zinc-blende CdTe
functional: MN15
V/N: 34.4 Å3/atom
measured: volume 34.01 Å³/atom (diffraction)

AgZr2Al (P4/mmm)
functional: BEEF-vdW
V/N: 19.7 Å3/atom

Al3Nb2Ni (R-3m)
functional: hybrid DFT (HSE06)
V/N: 14.7 Å3/atom

Al2Ga2N3P (Cm)
functional: DFT (r2SCAN)
V/N: 13.1 Å3/atom

orthorhombic BMo, (010) plane strained biaxially by -0.5%
functional: LAK
V/N: 10.5 Å3/atom
measured: unstrained BMo (I41/amd): volume 10.23 Å³/atom (diffraction)

Al2Cu2S2TeSe (Cm)
functional: DFT (PBEsol)
V/N: 19.1 Å3/atom

AsMgPSi (I212121)
functional: PET-OMat-S (machine-learned potential)
V/N: 22.6 Å3/atom

Ta3Te4 (P63/m)
functional: r2SCAN+SOC
V/N: 26.1 Å3/atom

ordered ZnS0.4Se0.4Te0.2 (R3m), (10-10) plane strained biaxially by +3%
functional: SG4
V/N: 22.9 Å3/atom

Sr2Mn2OTe2F2 (I4/mmm), -1% uniaxial strain along [110]
functional: hybrid DFT (HSE06)
V/N: 20.4 Å3/atom

Hf2Ge (I4/mcm), +1.5% uniaxial strain along [100]
functional: rev-vdW-DF2
V/N: 19.2 Å3/atom

La2Zn2GeSn (P-6m2)
functional: DFT (r2SCAN)
V/N: 24.8 Å3/atom

CSi (P3m1), uniaxially strained by +3% along [11-20]
functional: PET-OMAD-S (machine-learned potential)
V/N: 10.6 Å3/atom
measured: unstrained CSi (R3m): volume 10.33 Å³/atom (diffraction)

CuHfPd2 (P4/mmm)
functional: DFT (r2SCAN)
V/N: 15.4 Å3/atom

AlMoN4W2 (P3m1)
functional: DFT (PBEsol)
V/N: 11.3 Å3/atom

Rb2InLaI6 (R3), at 1 GPa
functional: DFT (r2SCAN)
V/N: 46.6 Å3/atom